Simulation summary

NaCl-type indium monotelluride (external pressure of 2 GPa) was studied in PBE+D3(BJ), where its mean density of states in a window of roughly ±0.2 eV centred on EF equals 0.437 states/eV per atom. Within LDA, TiSiO4 (space group Cmmm) is found to have a formation energy per atom of -3.3 eV per atom. In experiments on SiO2 (phase not stated), the band gap is 9.0 eV (300 K). Within r2SCANh, beta-tridymite SiO2 (space group P63/mmc) is found to have a computed VBM–CBM gap of 6.8 eV. PHF2 (space group No. 19) was studied in r2SCAN+D3(BJ), where its cell volume per atom equals 12 Å3/atom. MgCd2HgTe4 (space group No. 6) (under uniaxial strain of -0.75% in the [010] direction) was studied in PBEsol, where its cell volume per atom equals 34 Å3/atom. Experiment gives Cu2InGaTe4 (alloy, I-42d) a band gap of 1.27 eV (film, optical absorption). Cu2InGaTe4 (space group I-4) (+3% uniaxial strain along [001], other dimensions held) was studied in PBEsol (remark: doubtful: the gap is so narrow that the bands may be crossed or inverted), where its computed lowest direct band-gap energy E_dir equals 0.063 eV. LiLaSb2O7 (space group No. 119) was studied in PBEsol+U, where its computed VBM–CBM gap equals 0.2 eV. Within PBEsol, CeZr3O8 (space group Amm2) is found to have an a of 3.651 Å, a unit cell dimension b of 7.268 Å, a c of 10.46 Å, a density ρ of 6.484 g/cc and an average nearest-neighbor distance ⟨dNN⟩ of 2.122 Å. MoVS4 (space group P-6m2) (+3% biaxial strain in the (0001) plane) was studied in PBE+D3(BJ), where its εzz (z normal to the (0001) plane) equals -0.993 %. K2ClF (space group No. 123) was studied in PET-MAD-S 1.6 (machine-learned potential), where its Hill shear modulus equals 13.54 GPa, its E_Hill equals 34.11 GPa, its elastic tensor component C11 equals 41.07 GPa, its elastic tensor component C12 equals 21.87 GPa, its elastic tensor component C13 equals 7.99 GPa and its elastic tensor component C33 equals 55.24 GPa. A sheet of C (+1% uniaxial strain in its plane, at right angles to a shortest lattice vector) was studied in PBEsol, where its elastic strain energy equals 2.719 meV atom⁻¹ and its σ2D (uniaxial, tensile positive) equals 3.369 N/m. Li8SiGeO8 (space group No. 38) (under uniaxial strain of -0.5% in the [010] direction) was studied in PBE, where its computed VBM–CBM gap equals 4.5 eV. WMoO2S2 (space group No. 187) (biaxial ε∥ = +1%, (0001) plane) was studied in PBE+D3(BJ), where its εzz (z normal to the (0001) plane) equals -0.372 %. WS3 (tungsten trisulfide) (space group No. 221) (biaxial ε∥ = +2.4%, (111) plane) was studied in optB88-vdW, where its cell volume per atom equals 26 Å3/atom. InCu7O4 (space group C2/m) was studied in r2SCAN, where its computed lowest direct band-gap energy E_dir equals 0.695 eV. Within PBE, SnSrZr2O6 (space group No. 38) is found to have a formation energy per atom of -2.9 eV per atom.